First-principles data

r2SCAN+rVV10 gives TlSbSe$_{2}$ [P-1] a cell volume per atom of 28.8 Å^3/atom. Measurements on TlSbSe2 (Cmmm) find a volume of 28.21 Å³/atom (diffraction).